Simulation summary

crystal  symmetry  case  method  remark  result  lab value
monoclinic Mg<sub>5</sub>ZnO<sub>6</sub>  C2/m, #12  -  DFT (PBEsol)  -  total (electronic + ionic) dielectric constant 11.8  -
monoclinic YScSi<sub>2</sub>O<sub>7</sub>  C2, #5  (001) biaxial strain, ε = +1.2%  DFT (PBEsol)  -  lowest optical phonon frequency at Γ (imaginary shown as negative) 120.9 1/cm; mean electronic dielectric constant ε<sub>∞</sub> 3.467; n<sub>avg</sub> (long-wavelength limit, mean over directions) 1.862  -
tetragonal TaVO<sub>5</sub>  I4mm, #107  under an applied pressure of 4 GPa  vdW-DF-C09  -  computed minimum direct energy gap 0.199 eV  -
hexagonal Cs<sub>3</sub>Ni<sub>2</sub>F<sub>9</sub>  P6<sub>3</sub>/mmc, #194  -  PBE+U  -  total magnetic moment per atom 0.43 Bohr magnetons per atom  -
orthorhombic InGaSe<sub>2</sub>  I222, #23  -  PET-MAD-S 1.6 (machine-learned potential)  -  formation energy from the elements -0.51 eV per atom  -
tetragonal V<sub>4</sub>MnSb<sub>2</sub>  I4/mcm, #140  -  DFT (PBE)  -  lattice constant a 10.06 angstrom; unit cell dimension c 4.566 angstrom  -
O3-NaScO2  R-3m  -2.4% uniaxial strain along [0001]  PET-MAD-S 1.6+D3(BJ) (machine-learned potential)  -  volume per atom 11.2 Å3/atom  unstrained NaScO2 (R-3m): volume 11.77 Å³/atom (diffraction)
monoclinic Cu<sub>4</sub>SiCO<sub>6</sub>  C2, #5  -  DFT (PBE)  -  volume per atom 14.6 Å3/atom  -
h-BN  P63/mmc  -  rev-vdW-DF2  -  m<sub>e</sub>* 0.53 m_0  -
W<sub>2</sub>Se<sub>3</sub>S  -  freestanding sheet  PET-MAD-S 1.6 (machine-learned potential)  -  lowest optical phonon frequency at Γ (imaginary shown as negative) 107.0 1/cm  -
rhombohedral Fe<sub>7</sub>O<sub>8</sub>  R-3m, #166  uniaxial strain ∥ [0001]: -4.5%  DFT (PBEsol)  -  mean density of states in a window of roughly ±0.4 eV centred on E<sub>F</sub> 0.825 states/eV per atom; spin polarization P close to the Fermi level -11.12 %; max. atomic spin moment m<sub>s</sub> 3.496 μ_B; strain energy 8.689 meV atom⁻¹; σ<sub>uniaxial</sub> (tensile > 0) -5.591 GPa  -
monoclinic ZrGePbO<sub>6</sub>  P2, #3  -  DFT (PBEsol)  -  formation energy from the elements -1.79 eV per atom  -
orthorhombic Mg<sub>3</sub>AsBi  Cmme, #67  under an applied pressure of 1 GPa  DFT (PBE)  -  mean density of states in a window of roughly ±0.2 eV centred on E<sub>F</sub> 0.263 states/eV per atom  -
CO2  P6222  -  DFT (r2SCAN)  -  volume per atom 8.0 Å3/atom  CO2 (Pa-3): volume 14.82 Å³/atom (150 K, diffraction)
trigonal PbMg<sub>2</sub>Se<sub>3</sub>  P-3m1, #164  -  DFT (PBE)  -  volume per atom 23.8 Å3/atom  -
thortveitite (Sc2Si2O7)  C2/m  -  PET-OMAD-S (machine-learned potential)  without LO-TO splitting  highest optical phonon frequency at Γ 1128 1/cm  -
InAl3N3As  P3m1  +2% biaxial strain in the (0001) plane  PET-MAD-S 1.6 (machine-learned potential)  -  volume per atom 14.5 Å3/atom  -
tetragonal AgCuIn<sub>4</sub>  I422, #97  -  DFT (r2SCAN)  doubtful: it includes the strain energy of another functional's geometry  formation energy from the elements -0.02 eV per atom  -
MgI<sub>2</sub>  -  freestanding sheet  PBE+D2  -  E<sub>vac</sub> − E<sub>CBM</sub> 2.69 eV  -
monoclinic CoNiI<sub>4</sub>  C2/m, #12  (100) biaxial strain, ε = +1%  rev-vdW-DF2  -  mean density of states in a window of roughly ±0.2 eV centred on E<sub>F</sub> 0.768 states/eV per atom; spin polarization P close to the Fermi level 39.97 %; max. atomic spin moment m<sub>s</sub> 1.108 μ_B; strain energy 1.469 meV atom⁻¹; average of the two in-plane principal stresses (tension taken as positive) 0.898 GPa  -
orthorhombic Mo<sub>2</sub>S<sub>3</sub>Te  Imm2, #44  uniaxial strain ∥ [100]: +1.6%  DFT (LDA)  -  m<sub>e</sub>* 0.61 m_0  -
tetragonal RuSi<sub>2</sub>  I4/mmm, #139  -  DFT (PBE)  -  mean density of states in a window of roughly ±0.2 eV centred on E<sub>F</sub> 0.609 states/eV per atom; mean Fermi speed 4.940 10⁵ m/s  -
trigonal MgZnO<sub>2</sub>  P3m1, #156  -  WC  -  volume per atom 12.0 Å3/atom  -
Al<sub>4</sub>TeSe<sub>2</sub>S  -  freestanding sheet  DFT (LDA)  -  lowest optical phonon frequency at Γ (imaginary shown as negative) 54.26 1/cm  -
hexagonal FeNbTe<sub>2</sub>Se<sub>2</sub>  P-6m2, #187  -  DFT (r2SCAN)  doubtful: it includes the strain energy of another functional's geometry  formation energy from the elements -0.32 eV per atom  -
orthorhombic MnFe<sub>2</sub>Pd<sub>4</sub>Ni<sub>5</sub>  Pmm2, #25  -  TPSS  -  mean density of states in a window of roughly ±0.4 eV centred on E<sub>F</sub> 0.700 states/eV per atom; spin polarization P close to the Fermi level -47.55 %; max. atomic spin moment m<sub>s</sub> 3.694 μ_B  -
tetragonal HfO<sub>2</sub>  -  (100) biaxial strain, ε<sub>∥</sub> = -3.6%, ε<sub>⊥</sub> = 0  PET-MAD-S 1.6 (machine-learned potential)  without LO-TO splitting  highest optical phonon frequency at Γ 733 1/cm  unstrained HfO2 (P21/c): highest zone-centre phonon 773 cm⁻¹ (Raman scattering)
orthorhombic MgSiAs<sub>2</sub>O<sub>8</sub>  Amm2, #38  uniaxial strain ∥ [010]: +1%  DFT (r2SCAN)  -  m<sub>e</sub>* 0.41 m_0  -
trigonal AlBP<sub>2</sub>  P-3m1, #164  -  PBE+D3(BJ)  -  lattice constant a 3.247 angstrom; unit cell dimension c 12.47 angstrom; density 2.911 g/cm3; mean distance to the closest neighbouring atom 2.109 angstrom  -
monoclinic TiTa<sub>5</sub>Pt<sub>6</sub>  P2/m, #10  under an applied pressure of 12 GPa  DFT (r2SCAN)  -  computed energy gap 0.00 eV  -
trigonal AgCu<sub>2</sub>Sn  P3m1, #156  -  vdW-DF-cx  -  volume per atom 16.7 Å3/atom  -
Si-III  -  -  DFT (PBEsol)  -  volume per atom 18.0 Å3/atom  volume 18.26 Å³/atom (diffraction)